When FrRa2Cr2F11 (I4/mmm) is calculated with r2SCAN+U, the energy above hull is 0.0 meV/atom, the density is 5.61 g/cm³ and the formation energy with spin-orbit coupling is -3.516 eV/atom.

We ran r²SCAN on LaPd2Ga3 (P6/mmm) and found that its plasma frequency is 5.58 eV, its rms Fermi velocity is 7.56 ×10⁵ m/s, its resistivity times mean free path is 12.8 ×10⁻¹⁶ Ω m², its lowest plasma frequency is 4.88 eV, its highest plasma frequency is 5.90 eV and its resistivity times mean free path along best axis is 11.4 ×10⁻¹⁶ Ω m².

When Y3Ru2Al9 (Immm) is calculated with r²SCAN, the interband ε2 (0.5 eV) is 53, the interband ε2 (0.75 eV) is 34, the interband ε2 (1 eV) is 37, the interband ε2 (1.25 eV) is 29, the interband ε2 (1.5 eV) is 28 and the interband ε2 (2 eV) is 21.

When KZnVCl6 (C2/c) is calculated with HSE06, the calculated band gap is 3.0 eV.

When K2Mo2O3(O2)4·4H2O (P-1) is calculated with r²SCAN, the electron density of states mass is 17 m_e, the effective density of conduction states at 300 K is 1.8e+21 per cm³, the distance to the next conduction band is 0.00 eV, the hole density of states mass is 22 m_e, the effective density of valence states at 300 K is 2.6e+21 per cm³ and the distance to the next valence band is 0.01 eV.

We ran r2SCAN+rVV10 on Na2C6O6S2Cl4·2H2O (P21/c) and found that its field gradient Vzz (Na) is 0.56 ×10²¹ V/m², its field gradient's asymmetry (Na) is 0.38, its quadrupole coupling size (Na) is 1.41 MHz, its highest NQR line (Na) is 0.720 MHz, its field gradient Vzz (S) is 1.83 ×10²¹ V/m² and its field gradient's asymmetry (S) is 0.58.

When Zr2NiPt (P21/m) is calculated with r²SCAN, the states at the Fermi level is 0.45 per eV per atom.

We ran r2SCAN+rVV10 on Tl2Ge2S5 (C2/c) and found that its electron effective mass is 1.10 electron masses.

We ran r²SCAN on CuPdGaO4 (Imma) and found that its volume is 11 Å³ per atom.

When TiAgAl6 (P-6m2) is calculated with r²SCAN, the states at the Fermi level per eV per atom of its element (Ti 3d) is 1.20, the states at the Fermi level per eV per atom of its element (Ag 4d) is 0.050 and the states at the Fermi level per eV per atom of its element (Al 3p) is 0.19.

We ran HSE06 on C12H10CuN6O3 (P-1) and found that its calculated band gap is 2.9 eV.

When Ti3VC2 (Imma) is calculated with r²SCAN, the mean Bader charge (Ti) is 1.25 e, the mean Bader charge (V) is 0.87 e and the mean Bader charge (C) is -2.31 e.

We ran r²SCAN on RbBa2PaO5 (Immm) and found that its quadrupole coupling size (Ba) is 61.6 MHz, its highest NQR line (Ba) is 32.0 MHz, its field gradient Vzz (Pa) is -27.0 ×10²¹ V/m² and its field gradient's asymmetry (Pa) is 0.80.

We ran r2SCAN+U on CsFePO4·6H2O (Imm2) and found that its mean Bader charge (Cs) is 0.92 e, its mean Bader charge (Fe) is 1.57 e, its mean Bader charge (H) is 0.65 e, its mean Bader charge (P) is 3.86 e and its mean Bader charge (O) is -1.41 e.

We ran r²SCAN on LiGdCr2O8 (I-4m2) and found that its field gradient Vzz (Li) is 0.065 ×10²¹ V/m², its field gradient's asymmetry (Li) is 0.00, its quadrupole coupling size (Li) is 0.063 MHz, its highest NQR line (Li) is 0.032 MHz, its field gradient Vzz (Gd) is 6.62 ×10²¹ V/m² and its field gradient's asymmetry (Gd) is 0.00.

When BiO2 (dibismuth tetroxide) (Pmc21) is calculated with HSE06, the calculated least direct gap is 2.06 eV, the calculated band gap with spin-orbit coupling is 1.66 eV and the calculated least direct gap with spin-orbit coupling is 1.95 eV. Experiment gives BiO2 (monoclinic, C2/c) an optical gap of 2.0 eV (powder, UV-Vis diffuse reflectance). Experiment gives BiO2 (C2/c) an optical gap of 2.0 eV (at an unstated temperature).